| Formula | Space group | Case | experimental value | Functional | Remark | Work function [eV] |
|---|---|---|---|---|---|---|
| CdPb | P-6m2 | (11-20) surface, 8.5 Å film | - | PBEsol | - | 3.8 |
| PdNi | - | (110) film, about 9 Å thick ({100} on the underlying cubic axes), with Ru for the outermost Pd | - | r2SCAN | - | 4.9 |
| AlNiCoRu | F4̄3m, no. 216 | (110) facet, 8.1 Å slab | - | r2SCAN | doubtful | 4.6 |
| 1T-tantalum(IV) sulfide | - | sheet, 1L | TaS2 (P-3m1): work function 5.2 eV | PBE | - | 5.0 |
| ZrHfSi₂ | Pmc2₁, no. 26 | (010) facet, 15.9 Å slab | - | PBE | - | 3.9 |
| CGeSi₄ | Imm2, no. 44 | (100) facet, 7.2 Å slab | - | PBE | - | 4.7 |
| carbon (C) | R3̄m, no. 166 | sheet, 2 ML | C (graphene monolayer, P63/mmc): work function 4.4 eV (monolayer, UPS) | r2SCAN | doubtful | 4.3 |
| CuLi₂Ge | F4̄3m, no. 216 | (110) facet, 8.5 Å slab | - | revPBE+D3(BJ) | - | 3.8 |
| VGaC₂ | R3m, no. 160 | (112̄0) facet, 4.9 Å slab | - | PBEsol | - | 4.1 |
| PbPd₂Y₂ | P4/mbm, no. 127 | (100) facet, 11.6 Å slab | - | r2SCAN | - | 3.0 |
| NbTaC | - | (11-20) film, ~9 Å thick, outermost Ta replaced by Hf | - | r2SCAN | - | 3.2 |
| AuAg3 | P63/mmc | (0001) surface, 4.7 Å film | - | PBEsol | - | 4.9 |
| NbTaS₄ | Cm, no. 8 | sheet, 1L | - | PBE+D3(BJ) | - | 6.0 |
| Si₂CGe | R3m, no. 160 | (112̄0) facet, 8.5 Å slab | - | PBEsol | - | 4.5 |
| NbScSi₂ | Pmn2₁, no. 31 | (100) facet, 5.5 Å slab | - | PBE | - | 3.8 |
| half-Heusler SnCuMg | - | (110) facet, 6.5 Å slab | - | LDA | - | 4.4 |
| orthorhombic NiGe | Pnma | (001) surface, 11.7 Å film | - | PBEsol | - | 4.3 |
| NiCoSi₂ | P2₁, no. 4 | (001) facet, 17.9 Å slab | - | optB86b-vdW | - | 4.9 |
| Ti₂CN | R3̄m, no. 166 | (112̄0) facet, 6.0 Å slab | - | PBEsol | - | 3.8 |
| Sn₃CuAu₂ | P3̄m1, no. 164 | (101̄0) facet, 3.7 Å slab | - | PBEsol | - | 4.4 |
| Co₅Fe₂ | - | (100) film, parent-cubic {310} orientation, thickness of about 8 Å, with replacement of the outermost iron by manganese | - | PBE | - | 4.0 |
| ZnReHf₂ | Fm3̄m, no. 225 | (110) facet, 9.2 Å slab | - | PBEsol | - | 4.4 |
| TaPbPCl | P3m1 | sheet, 1 layer | - | rSCAN | doubtful | 3.9 |
| barium monosilicide (BaSi) | Cmcm, no. 63 | (100) facet, 9.9 Å slab | - | revPBE+D3(BJ) | - | 2.6 |